DFT results

formula & symmetry & case & experiment & functional & remark & result \\
\hline
In$_{4}$N$_{2}$PSb & P3m1 & - & - & r2SCAN meta-GGA & doubtful: the k-mesh, or the interpolation on it, may be too coarse & lattice constant c 13.23 Å; longest distance from In to its first shell of neighbours 2.717 Å \\
In$_{4}$Ga$_{2}$Sb$_{3}$As$_{3}$ & P3m1 & - & - & r2SCAN meta-GGA & - & density 5.513 g/cm³; mean distance to the nearest neighbour 2.643 Å; lattice constant a 4.381 Å; lattice constant c 21.54 Å; mean distance from the Sb site to its 4 nearest neighbours 2.727 Å \\
HgTe & F-43m & - & volume = 34.01 Å³/atom (diffraction) & TM & - & volume 34.8 Å³ per atom \\
RbNaMgSe2 & I-4m2 & on the lattice of RbNaCdSe2 & - & HSE06+BSE & - & refractive index at 589 nm with excitons 2.408 \\
scandium niobium vanadium silicide Sc$_{4}$NbV$_{3}$Si$_{4}$ & I$\bar{4}$2m & - & - & DFT (PBEsol) & - & net magnetic moment 0.10 μB per atom \\
InGaAsSb & R3m & - & - & DFT (PBEsol) & - & density of states within about 0.2 eV of the Fermi level 0.060 states/eV per atom \\
Au$_{2}$Al$_{2}$S$_{3}$Se & C2 & fixed Ag$_{2}$Al$_{2}$S$_{3}$Se cell & - & PBEsol+SOC & - & theoretical band gap 1.62 eV \\
RbKPdBrCl$_{3}$ & Pm & - & - & PET-MAD-S 1.6 (machine-learned potential) & - & formation energy -1.60 eV per atom \\
InAlSTe & Pm & (001) in-plane biaxial strain of -0.5% & - & HLE17 & - & theoretical band gap 0.93 eV \\
In$_{3}$YSb$_{2}$Te$_{6}$ & Cm & - & - & r2SCAN meta-GGA & - & formation energy -0.49 eV per atom \\
Ca-Cu-Sn compound Ca$_{3}$CuSn$_{2}$ & P4/mmm & - & - & r2SCAN meta-GGA & - & volume 25.9 Å³ per atom \\
Mg-Pr-Zn compound MgPrZn & P$\bar{6}$2m & - & - & PET-OMat-S (machine-learned potential) & - & shear modulus (Hill average) 15.95 GPa; Young's modulus (Hill average) 42.89 GPa; elastic constant C11 61.05 GPa; elastic constant C12 33.94 GPa; elastic constant C13 41.22 GPa; elastic constant C33 58.52 GPa \\
Pt-Ni compound PtNi$_{5}$ & P$\bar{6}$m2 & (0001) in-plane biaxial strain of -1.5% & - & PET-OMat-S (machine-learned potential) & - & lowest optical phonon at the zone centre (negative if imaginary) 46.99 cm⁻¹ \\
ScAsO$_{4}$ (scandium orthoarsenate) & I4$_{1}$/a & - & - & HSE06 hybrid DFT & - & lowest optical phonon at the zone centre (negative if imaginary) 184.4 cm⁻¹ \\
ScZrV2P2 & I4mm & - & - & r2SCAN+SOC & - & formation energy -1.22 eV per atom \\
Ba$_{2}$Cd$_{2}$Au$_{4}$ZnAg & C222 & - & - & HSE06 hybrid DFT & - & formation energy -0.47 eV per atom \\
HfSi$_{3}$C$_{4}$ & P$\bar{4}$m2 & - & - & GFN1-xTB (tight binding) & without LO-TO splitting & highest zone-center phonon frequency 723 cm⁻¹ \\
I3BrCl4 & Pm & - & - & rVV10 & - & bulk modulus 12 GPa \\
face-centered cubic gold & - & under uniaxial strain of +0.75% in the [111] direction & - & r2SCAN meta-GGA & doubtful: the k-mesh, or the interpolation on it, may be too coarse & energy relative to the unstrained cell -0.241 meV/atom; uniaxial stress, positive in tension -0.081 GPa \\
Al$_{2}$S$_{3}$ (aluminium sulphide) & R$\bar{3}$ & - & - & DFT-LDA & - & energy relative to the I41md structure -84.18 meV/atom \\
InGa$_{5}$Se$_{5}$S & Cm & pressurized to 1 GPa & - & rVV10 & without LO-TO splitting & highest zone-center phonon frequency 308 cm⁻¹ \\
Ti-Zn-Al-In compound Ti$_{3}$ZnAlIn & I4/mmm & - & - & OFR2 & - & density of states within about 0.4 eV of the Fermi level 0.880 states/eV per atom; energy of mixing from Ti3ZnAl2 and Ti3ZnIn2 in the P4/mmm structure 11.36 meV/atom \\
Cd3ZnS3Te & P3m1 & - & - & Stillinger-Weber (force field) & - & volume 25.4 Å³ per atom \\
LaBiSc2O6 & R3 & - & - & HSE06 hybrid DFT & - & density 6.546 g/cm³; mean distance to the nearest neighbour 2.126 Å; lattice constant a 5.734 Å; lattice constant c 14.27 Å; mean distance from the Sc site to its 6 nearest neighbours 2.112 Å \\